Q: What does a Pourbaix diagram (r2SCAN, with tabulated energies of ions and oxides) give for HIOPb in C2/m?
A: The max. atomic fraction in aqueous or gaseous species (O and H not counted, pH = 5 to 9, E = 0.6 to 1 V) is 100 %, the volume of O-bearing solid decomposition products relative to the original material where it is least stable (pH 5 to 9, 0.6 to 1 V) is 0.0, the highest energy above the Pourbaix hull in the window pH 5 to 9, 0.6 V to 1 V is 0.07 eV atom⁻¹ and the maximum log₁₀ solubility (mol/kg) for pH 5–9 and potentials from 0.6 to 1 V is -3.7.

Task: estimate the a Pourbaix diagram (r2SCAN, with tabulated energies of ions and oxides) result for cubic perovskite PbMoO3 in Pm-3m.
Answer: max. atomic fraction in aqueous or gaseous species (O and H not counted, pH = 5 to 9, E = 0.6 to 1 V) 0.0 %, volume of O-bearing solid decomposition products relative to the original material where it is least stable (pH 5 to 9, 0.6 to 1 V) 1.4 and highest energy above the Pourbaix hull in the window pH 5 to 9, 0.6 V to 1 V 0.46 eV atom⁻¹

Task: estimate the a Pourbaix diagram (r2SCAN, with tabulated energies of ions and oxides) result for Nb4O13Pb3 in R3m.
Answer: max. atomic fraction in aqueous or gaseous species (O and H not counted, pH = 5 to 9, E = 0.6 to 1 V) 14 %, volume of O-bearing solid decomposition products relative to the original material where it is least stable (pH 5 to 9, 0.6 to 1 V) 0.8, highest energy above the Pourbaix hull in the window pH 5 to 9, 0.6 V to 1 V 0.02 eV atom⁻¹ and maximum log₁₀ solubility (mol/kg) for pH 5–9 and potentials from 0.6 to 1 V -1.3

Q: What does a Pourbaix diagram (r2SCAN, with tabulated energies of ions and oxides) give for I2O4Pb3Te in Amm2?
A: The max. atomic fraction in aqueous or gaseous species (O and H not counted, pH = 5 to 9, E = 0.6 to 1 V) is 100 %, the volume of O-bearing solid decomposition products relative to the original material where it is least stable (pH 5 to 9, 0.6 to 1 V) is 0.4 and the highest energy above the Pourbaix hull in the window pH 5 to 9, 0.6 V to 1 V is 0.10 eV atom⁻¹.

Q: What does a Pourbaix diagram (r2SCAN+rVV10, with tabulated energies of ions and oxides) give for cerussite (CO3Pb)?
A: The max. atomic fraction in aqueous or gaseous species (O and H not counted, pH = 5 to 9, E = 0.6 to 1 V) is 100 %, the volume of O-bearing solid decomposition products relative to the original material where it is least stable (pH 5 to 9, 0.6 to 1 V) is 0.0, the highest energy above the Pourbaix hull in the window pH 5 to 9, 0.6 V to 1 V is 0.03 eV atom⁻¹ and the maximum log₁₀ solubility (mol/kg) for pH 5–9 and potentials from 0.6 to 1 V is -4.8.